ordered ZnSi0.5Ge0.5N2 [P21] by PET-MAD-S 1.6 (machine-learned potential) -> volume 11 Å³/atom
cubic TiC by PBE -> volume 10 Å³/atom; vs experiment: volume 10.13 Å³/atom (diffraction)
ordered Zr0.5Ti0.5N [Pmmn] by PET-OMat-S (machine-learned potential) -> volume 11 Å³/atom
ZrNbN2 [P-6m2] by PET-OMat-S (machine-learned potential) -> volume 11 Å³/atom
GaAlSbP [P3m1] by PET-OMAD-S (machine-learned potential) -> volume 24 Å³/atom
ordered Hf0.5Zr0.5C [P4/nmm] by PET-OMAD-S (machine-learned potential) -> volume 12 Å³/atom
HfN [P63/mmc] by LDA -> volume 11 Å³/atom; vs experiment: HfN (Fm-3m): volume 11.53 Å³/atom (diffraction)
YNbO4 [P2/c] by MACE-MPA-0+D3(BJ) (machine-learned potential) -> volume 12 Å³/atom; vs experiment: YNbO4 (C2/c): volume 12.22 Å³/atom (diffraction)
SnGeO4 [I-4m2] by PBE -> volume 13 Å³/atom
alpha-PbO2-type GeO2 by PBEsol -> volume 9 Å³/atom; vs experiment: GeO2 (P42/mnm): volume 9.26 Å³/atom (diffraction)
B1 LiCl by PBE+D3(BJ) -> volume 16 Å³/atom; vs experiment: volume 17.00 Å³/atom (diffraction)
cubic GeTe by PBEsol -> volume 26 Å³/atom; vs experiment: volume 27.27 Å³/atom (diffraction)
SnHf2O6 [C222] by SevenNet-l3i5 (machine-learned potential) -> volume 25 Å³/atom
Mg2PBr [P-6m2] by PBE -> volume 26 Å³/atom
Ge3Sb2Se2STe3 [Cm] by r2SCAN -> volume 29 Å³/atom
HfZr4Ta2N7 [C2/m] by PBE -> volume 12 Å³/atom
BeZnSTe [R3m] by PBE -> volume 22 Å³/atom
BaGeF6 [R-3m] by PBE -> volume 15 Å³/atom; vs experiment: volume 13.63 Å³/atom (diffraction)
CsYZnTe3 [Cmcm] by PBE -> volume 38 Å³/atom; vs experiment: volume 35.46 Å³/atom (153 K, diffraction)
GaAl2P3 [P3m1] by r2SCAN -> volume 20 Å³/atom
GeSb2STe3 [R3m] by r²SCAN+rVV10 -> volume 29 Å³/atom
PtMo3Se8 [Pmm2] by rVV10 -> volume 22 Å³/atom
ordered PbSnSTe0.25Se0.75 [I4/mmm] by PET-OMAD-S (machine-learned potential) -> volume 27 Å³/atom
ordered Al0.5Ga0.5Cl3 [C2] by PET-OMat-S+D3(BJ) (machine-learned potential) -> volume 23 Å³/atom
ordered In0.5Ga0.5AlO3 [Cm] by MACE-MPA-0 (machine-learned potential) -> volume 11 Å³/atom
MgSnSb2 [R3m] by SevenNet-0 (machine-learned potential) -> volume 36 Å³/atom
Mg2ZnHgSeTe3 [Pm] by PET-OMAD-S (machine-learned potential) -> volume 31 Å³/atom
TiVCN [P4/mmm] by PBEsol -> volume 9 Å³/atom
wurtzite GaP [P63mc] by MACE-MPA-0 (machine-learned potential) -> volume 21 Å³/atom; vs experiment: GaP (F-43m): volume 20.24 Å³/atom (diffraction)
YInN2 [P4/mmm] by PBE -> volume 14 Å³/atom
cinnabar-type HgSe [P3121] by MACE-MPA-0 (machine-learned potential) -> volume 29 Å³/atom; vs experiment: HgSe (F-43m): volume 28.15 Å³/atom (diffraction)
LiSrSbS3 [P21/c] by PET-OMat-S (machine-learned potential) -> volume 25 Å³/atom; vs experiment: volume 24.18 Å³/atom (296 K, diffraction)